Computed values

compound	symmetry	case	theory	computed bandgap energy [eV]	experiment
chalcopyrite CdGeP2	I-42d	+4.5% biaxial strain in the (001) plane, other dimensions held	GLLB-SC	0.78	unstrained CdGeP2 (I-42d): band gap 1.8 eV